formula; space group; system; method; remark; result; measured
KGaS2; C2, #5; -; M08-HX; -; theoretical energy gap 5.37 eV; -
KNbO3; P4mm; -; HSE06+BSE; -; optical transition energy (median) 6.252 eV; -
MnFePt2Ni4; P-4m2, #115; 1 + 1 superlattice; r2SCAN; -; enthalpy of formation -0.26 eV/atom; -
rock-salt InN; Fm-3m; -; PET-OMat-S (machine-learned potential); -; volume 13.1 Å3/atom; InN (P63mc): volume 15.39 Å³/atom (diffraction)
Al2Te3; I4_1md, #109; -; TPSS; -; theoretical energy gap 1.90 eV; Al2Te3 (phase not stated): band gap 2.5 eV
Ba2PtCuBiSb; P-6m2, #187; 1 + 1 superlattice; PET-MAD-S 1.6 (machine-learned potential); -; volume 30.2 Å3/atom; -
B2 NdHg; -; -; HSE06; doubtful: the run may have ended in a false, metastable or unconverged electronic or spin state; magnetization M 2.02 μB/atom; -
WNi3; P4/mmm, #123; -; PBEsol; -; near-Fermi-level density of states (DOS, window half-width ≈ 0.4 eV) 1.500 states/eV per atom; -
HfZrNi4Si4; Cmmm; 1 + 1 superlattice; WC; -; near-Fermi-level density of states (DOS, window half-width ≈ 0.4 eV) 0.584 states/eV per atom; -
InAl2GaP2Sb2; P1, #1; -; PBEsol; -; enthalpy of formation -0.24 eV/atom; -
Sc4Hf2TlIn; P4/mmm; 2 + 2 superlattice; r2SCAN; -; "mass density 7.755 g/cc; average nearest-neighbor distance 3.128 Å; a-axis length 3.308 Å; c-axis length 33.51 Å; In–neighbour distance averaged over the 12 closest atoms 3.175 Å; Tl–neighbour distance averaged over the 12 closest atoms 3.186 Å"; -
SrAsH; R3m; -; MACE-MPA-0 (machine-learned potential); -; "single-crystal elastic constant C44 31.23 GPa; Voigt-Reuss-Hill Poisson ratio ν_VRH 0.263; isotropic aggregate V_P 4.212 km/s; transverse acoustic velocity v_T in polycrystalline form 2.390 km/s; Debye characteristic temperature from elastic data 280.0 K"; -
L12 PtCu3; -; -; PBEsol; -; near-Fermi-level density of states (DOS, window half-width ≈ 0.4 eV) 0.489 states/eV per atom; -
Ge2SnPbC2; Pmm2; 2 + 2 superlattice; PBEsol; -; theoretical energy gap 0.00 eV; -
ordered Ba0.5Sr0.5At2; P-3m1, #164; 1 + 1 superlattice; rev-vdW-DF2; -; enthalpy of formation -1.71 eV/atom; -
Pt5Ru; Cmmm, #65; -; SevenNet-0 (machine-learned potential); -; volume 15.5 Å3/atom; -
Sc4BC; P-4m2, #115; 2 + 2 superlattice; PET-MAD-S 1.6 (machine-learned potential); -; bulk elastic modulus 53 GPa; -
ScSe2; P4/nmm, #129; -; HSE06; -; theoretical energy gap 0.00 eV; -
LiCoIrSi; R-3m, #166; 2 + 2 superlattice; r2SCAN+rVV10; -; volume 11.0 Å3/atom; -
hcp Pd; P6_3/mmc, #194; -; HSE06; -; near-Fermi-level density of states (DOS, window half-width ≈ 0.4 eV) 1.347 states/eV per atom; -
CsSbS2; R3m, #160; -; HSE06; -; "mass density 4.536 g/cc; average nearest-neighbor distance 2.954 Å; a-axis length 4.084 Å; c-axis length 24.24 Å; Sb–neighbour distance averaged over the 6 closest atoms 2.790 Å"; -
MgZrCo2Ni2; Imm2, #44; 1 + 1 superlattice; HSE06; -; theoretical energy gap 0.00 eV; -
CrSCl; -; sheet, two layers, turned 180°, Cl over Cl; r2SCAN+rVV10; -; magnetization M 1.00 μB/atom; -
LuIrAl2; Cmcm, #63; -; SG4; -; near-Fermi-level density of states (DOS, window half-width ≈ 0.4 eV) 0.529 states/eV per atom; -
TiPdNiAl; F-43m; -; HSE06; -; theoretical energy gap 0.00 eV; -
Ga2SSe2; I4_1md, #109; -; HSE06; -; enthalpy of formation -0.71 eV/atom; -
Ni2BC; C2/m; 2 + 2 superlattice; r2SCAN; -; "B–neighbour distance averaged over the 2 closest atoms 1.701 Å; C–neighbour distance averaged over the 2 closest atoms 1.517 Å"; -
Co4Ag2AlSn; P4/mmm, #123; 2 + 2 superlattice; PBEsol+DMFT; -; "largest long-lived d-shell local moment in the paramagnetic state 0.583 μ_B; max. d-shell μ_inst 1.477 μ_B; effective mass enhancement 2.054"; -
chalcopyrite-type ZnSiP2; -; -; r2SCAN; -; direction-averaged hole mass m_h (harmonic mean) 0.296 m0; hole mass 0.4 m_e (300 K, Hall effect)
Zr2HfGeO8; P-1, #2; 2 + 2 superlattice; r2SCAN; -; volume 11.0 Å3/atom; -
Mn2CoGa; F-43m, #216; -; r2SCAN; doubtful: the run may have ended in a false, metastable or unconverged electronic or spin state; "reflectivity at 589 nm 47.79 %; real part of the complex refractive index at 193 nm 1.633"; -
Zr2B; R-3m, #166; -; MACE-MPA-0 (machine-learned potential); -; enthalpy of formation -0.47 eV/atom; -